Calculations on the Au-Ag-Zn compound Au2AgZn (No. 123) (under an applied pressure of 8 GPa) with HSE06 yield a DOS near EF (about ±0.2 eV) of 0.243 states/eV per atom and a ⟨vF⟩ of 11.30 10⁵ m/s.
With LDA, we obtain for RbHS (rubidium hydrosulfide) (No. 107) a calculated band-gap energy of 2.58 eV.
Calculations on NiAg2 (I4/mmm) with BEEF-vdW (remark: without LO-TO splitting) yield a top zone-centre optical mode of 192 cm^-1.
With HSE06+D3(BJ), we obtain for Te5Se3O16 (No. 6) (remark: doubtful: the cell isn't fully relaxed) a calculated band-gap energy of 4.52 eV.
Calculations on the Pt-Al-Ga compound Pt9Al2Ga (No. 164) with mBEEF yield a cell volume per atom of 14.2 Å^3/atom.
Calculations on CuAgZnSiS4 (I-4) with r2SCAN yield a harmonic average of the effective mass of holes over crystal directions of 0.592 m0.
With LDA, we obtain for TiNbWN3 (titanium niobium tungsten nitride) (No. 8) (remark: doubtful: it includes the strain energy of another functional's geometry) an E_form of -1.72 eV atom⁻¹.
Calculations on KIrSe2 (R3m) with rev-vdW-DF2 yield a compression modulus of 60 GPa.
Calculations on NbCr3C4 (Pm-3m) with SevenNet-0 (machine-learned potential) yield a Voigt–Reuss–Hill shear modulus of 39.89 GPa, an isotropic Young's modulus in the Voigt–Reuss–Hill (VRH) scheme of 113.6 GPa, a highest Γ-point phonon frequency of the simulation cell of 484.1 cm^-1, a ν (Hill average) of 0.424, a longitudinal sound speed in the polycrystalline material of 6.800 km/s and a polycrystalline shear wave velocity of 2.471 km/s.
Calculations on ZnHg6S2Se5 (No. 160) with r2SCAN (remark: without LO-TO splitting) yield a top zone-centre optical mode of 259 cm^-1.
Calculations on MgTiSe3 (magnesium titanium selenide) (No. 148) with r2SCAN yield an effective mass of electrons of 1.10 m0.
Calculations on Ca2PbSb2 (calcium lead antimonide) (No. 71) with HSE06 yield a calculated band-gap energy of 0.00 eV.
With optB86b-vdW, we obtain for ZnSeO4 (I41/a) a calculated Eg^dir of 2.590 eV.
Calculations on MgCdHgTe3 (magnesium cadmium mercury telluride) (No. 156) with PET-OMat-S (machine-learned potential) yield a compression modulus of 34 GPa.
Calculations on Mn6SSe2Te3 (No. 6) with BEEF-vdW (remark: not the ground state) yield a DOS near EF (about ±0.4 eV) of 0.495 states/eV per atom, a spin polarisation in the vicinity of the Fermi level of -70.24 % and a largest on-site spin moment of 4.397 μ_B.
With PBEsol, we obtain for the Ir-Rh-Zn compound IrRh2Zn (No. 65) a lattice constant a of 5.333 Å, a lattice parameter b of 7.564 Å, a c lattice constant of 2.691 Å, a theoretical density of 14.18 g cm⁻³ and a ⟨dNN⟩ of 2.666 Å.
In the lab, Mn3Si (Fm-3m) shows a volume of 11.67 Å³/atom (diffraction). With HSE06, we obtain for Mn3Si (trimanganese silicide) (No. 223) (remark: doubtful) a cell volume per atom of 15.4 Å^3/atom.
Calculations on omega-phase titanium (uniaxial [1-100] strain of +2.4%) with HSE06 yield a ⟨vF⟩ of 2.153 10⁵ m/s, an energy difference ΔE with respect to the unstrained lattice of 5.266 meV/atom and a σ_uniaxial (tensile > 0) of 4.431 GPa.
With PBEsol, we obtain for YSc2AlN4 (Pmmm) an E_form of -1.70 eV atom⁻¹.
With r2SCAN, we obtain for In2GaNSb2 (P-4m2) a DOS near EF (about ±0.4 eV) of 0.221 states/eV per atom.
With PET-MAD-S 1.6 (machine-learned potential), we obtain for K2Fr2OBrCl (No. 107) a cell volume per atom of 35.9 Å^3/atom.
Calculations on Pb4SSe2Te (R3m) (at 4 GPa) with PBEsol (remark: without LO-TO splitting) yield a top zone-centre optical mode of 213 cm^-1.
With PBEsol, we obtain for the Lu-Sc-Zn-In compound LuSc3Zn2In2 (No. 107) a DOS near EF (about ±0.4 eV) of 0.674 states/eV per atom, a Voigt–Reuss–Hill shear modulus of 41.42 GPa, an isotropic Young's modulus in the Voigt–Reuss–Hill (VRH) scheme of 105.4 GPa, a highest Γ-point phonon frequency of the simulation cell of 240.2 cm^-1, a mixing enthalpy with respect to P4/mmm Sc2ZnIn and P4/mmm Lu2ZnIn of 3.668 meV/atom and a ν (Hill average) of 0.273.
Calculations on B3N2P (No. 44) (biaxial ε∥ = +1.2%, (100) plane) with GW (G₀W₀@HSE06) yield a calculated band-gap energy of 1.84 eV.
With rigid-ion Morse (force field), we obtain for SnZrFeLiO6 (No. 146) (remark: not the ground state) an elastic stiffness c44 of 65.76 GPa, a highest Γ-point phonon frequency of the simulation cell of 803.4 cm^-1, a mixing enthalpy with respect to R3 LiFeSn2O6 and R3 LiFeZr2O6 of 2.079 meV/atom, a ν (Hill average) of 0.295, a longitudinal sound speed in the polycrystalline material of 6.878 km/s and a polycrystalline shear wave velocity of 3.712 km/s.
With r²SCAN+D3(BJ), we obtain for Nb3WSSe7 (No. 156) a lowest zone-center optical phonon frequency (negative if imaginary) of 13.13 cm^-1.
With r2SCAN, we obtain for MnFe2Pd (I4/mmm) (remark: not the ground state) a lowest zone-center optical phonon frequency (negative if imaginary) of 144.7 cm^-1.
With r2SCAN, we obtain for CaNa2SiSe4 (No. 121) a lowest zone-center optical phonon frequency (negative if imaginary) of 62.57 cm^-1, a mean electronic dielectric constant ε∞ of 5.061, an orientationally averaged refractive index in the long-wavelength limit of 2.250 and a birefringence (ne − no) of 0.061.
With PBEsol, we obtain for MgS (P42/mnm) (at 6 GPa) a mean phonon thermal conductivity κph at a temperature of 300 K of 32.27 W m-1 K-1 and a Tr(κL)/3 at 300 K with zero isotopic mass variance of 34.35 W m-1 K-1.
As measured, Cs2S (Pnma) has a volume of 39.93 Å³/atom (diffraction). With rSCAN, we obtain for Cs2S (caesium sulfide) (No. 225) a cell volume per atom of 45.3 Å^3/atom.
Calculations on the V-Co compound V2Co3 (No. 139) (under an applied pressure of 16 GPa) with SevenNet-l3i5 (machine-learned potential) (remark: without LO-TO splitting) yield a top zone-centre optical mode of 320 cm^-1.
With PBEsol, we obtain for ScIn2N3 (scandium indium nitride) (No. 164) (biaxial ε∥ = -0.75%, (0001) plane) (remark: doubtful) a mean electronic dielectric constant ε∞ of 9.473 and an orientationally averaged refractive index in the long-wavelength limit of 3.078.